{"compound": "In5Y3", "space_group": "Cmmm", "method": "PBEsol", "lowest optical phonon at the zone centre (negative if imaginary) [cm⁻¹]": 22.43}
{"compound": "InCo2MnN", "space_group": "P4/mmm", "system": "under uniaxial strain of +1.6% in the [001] direction", "method": "r²SCAN", "calculated band gap [eV]": 0.0}
{"compound": "GaYSiGe", "space_group": "P4/mmm", "method": "HISS+SOC", "volume [Å³ per atom]": 19}
{"compound": "Mo3AlC2", "space_group": "P63/mmc", "method": "HSE06", "elastic constant C33 [GPa]": 390.2, "elastic constant C44 [GPa]": 109.8, "Poisson's ratio (Hill average)": 0.299, "longitudinal speed of sound in a polycrystal [km/s]": 7.139, "transverse speed of sound in a polycrystal [km/s]": 3.823, "elastic Debye temperature [K]": 552.1}
{"compound": "TaRhCoHg", "space_group": "I-4m2", "method": "PBEsol", "density of states within about 0.2 eV of the Fermi level [states/eV per atom]": 0.455, "mean Fermi velocity [10⁵ m/s]": 4.725}
{"compound": "MnS6F2", "space_group": "C2/m", "system": "FM state", "method": "HSE06", "largest spin moment on one atom [μB]": 4.267}
{"compound": "CrNb2Ti2N5", "space_group": "R3m", "method": "PBEsol+DMFT", "calculated band gap [eV]": 0.0}
{"compound": "W2ZnLa2Sr2O12", "space_group": "R-3m", "method": "PBEsol", "calculated smallest direct gap [eV]": 2.806}
{"compound": "NbOBrI2", "space_group": "C2/m", "system": "-1% biaxial strain parallel to (010)", "method": "r2SCAN+D3(BJ)", "hole mass (harmonic mean over directions) [m_e]": 1.095, "energy relative to the unstrained cell [meV/atom]": 0.879, "mean in-plane stress, positive in tension [GPa]": -0.397}
{"compound": "HfZr3Se2Te6", "space_group": "P2/m", "method": "r2SCAN+rVV10", "formation energy [eV per atom]": -1.2}
{"compound": "MgSbSe3", "space_group": "R-3", "method": "SevenNet-0+D3(BJ) (machine-learned potential)", "remark": "without LO-TO splitting", "highest zone-center phonon [cm⁻¹]": 236}
{"compound": "Sn2TiBaO6", "space_group": "P4mm", "system": "keeping the BaZrSn2O6 lattice", "method": "r2SCANh", "calculated smallest direct gap [eV]": 3.037}
{"compound": "CS2", "space_group": "P4_2/mnm", "method": "r2SCAN+rVV10", "remark": "doubtful", "electron effective mass [electron masses]": 1.14}
{"compound": "Ni3PdB2", "space_group": "Fmm2", "system": "under uniaxial strain of +1% in the [100] direction", "method": "MACE-MPA-0 (machine-learned potential)", "energy relative to the unstrained cell [meV/atom]": 0.721, "uniaxial stress, positive in tension [GPa]": 2.412}
{"compound": "CuY3Se6", "space_group": "P-1", "system": "under uniaxial strain of +1% in the [001] direction", "method": "PBEsol", "density of states within about 0.2 eV of the Fermi level [states/eV per atom]": 0.224, "energy relative to the unstrained cell [meV/atom]": 0.439, "uniaxial stress, positive in tension [GPa]": 0.537}
{"compound": "InS", "space_group": "Pnnm", "system": "under uniaxial strain of -1.5% in the [100] direction", "method": "r²SCAN", "volume [Å³ per atom]": 25, "experiment": "unstrained InS (Pnnm): volume = 23.29 Å³/atom (diffraction)"}
{"compound": "Al5Mn2Mo", "space_group": "I4/mmm", "system": "under uniaxial strain of -4.5% in the [100] direction", "method": "HSE06", "density of states within about 0.2 eV of the Fermi level [states/eV per atom]": 0.283, "spin polarisation near the Fermi level [%]": -27.94, "largest spin moment on one atom [μB]": 3.645, "energy relative to the unstrained cell [meV/atom]": 13.28, "uniaxial stress, positive in tension [GPa]": -5.995}
{"compound": "Cu6Ni2Co3Rh", "space_group": "I4/mmm", "method": "r²SCAN", "calculated band gap [eV]": 0.0}
{"compound": "MnSr2CdO5", "space_group": "Immm", "method": "vdW-DF2", "remark": "not the ground state", "volume [Å³ per atom]": 15}
{"compound": "ReTa3S8", "space_group": "P-6m2", "method": "r2SCAN+D3(BJ)", "formation energy [eV per atom]": -1.1}
{"compound": "NiAgPt2Si4", "space_group": "Pm", "method": "BLYP", "density of states within about 0.2 eV of the Fermi level [states/eV per atom]": 0.321}
{"compound": "IrPt5", "space_group": "C2/m", "system": "at 16 GPa", "method": "MACE-MPA-0 (machine-learned potential)", "volume [Å³ per atom]": 15}
{"compound": "AlB4N5", "space_group": "I-4", "method": "PET-MAD-S 1.6 (machine-learned potential)", "formation energy [eV per atom]": -1.2}
{"compound": "CrAgBaTe3", "space_group": "P2_1/m", "system": "AFM, alternating (010) planes", "method": "r²SCAN", "density [g/cm³]": 6.377, "mean distance to the nearest neighbour [Å]": 2.909}
{"compound": "MoCu3Se4", "space_group": "P-43m", "method": "PBEsol", "formation energy [eV per atom]": -0.2}
{"compound": "Cu2SrGeS4", "space_group": "P3_221", "method": "r²SCAN", "volume [Å³ per atom]": 21, "experiment": "Cu2SrGeS4 (P32): volume = 20.81 Å³/atom (diffraction)"}
{"compound": "CO2", "space_group": "Cmce", "system": "at 1 GPa", "method": "rVV10", "lowest optical phonon at the zone centre (negative if imaginary) [cm⁻¹]": 66.33}
{"compound": "TaHfBa2O6", "space_group": "P4/mmm", "system": "+2% biaxial strain parallel to (110)", "method": "BLYP", "calculated band gap [eV]": 0.0}
{"compound": "IBr3", "space_group": "P-1", "system": "keeping the ICl3 lattice", "method": "r2SCANh", "calculated band gap [eV]": 1.8}
{"compound": "half-Heusler TiPtSn", "space_group": "F-43m", "method": "HSE06", "calculated band gap [eV]": 1.3}
{"compound": "SnGe4S3Te2", "space_group": "R3m", "system": "+2.4% biaxial strain parallel to (0001)", "method": "LDA", "volume [Å³ per atom]": 23}
{"compound": "Ti2Fe2RhPdAl2", "space_group": "P-4m2", "method": "AM05", "remark": "doubtful", "density of states within about 0.2 eV of the Fermi level [states/eV per atom]": 0.533}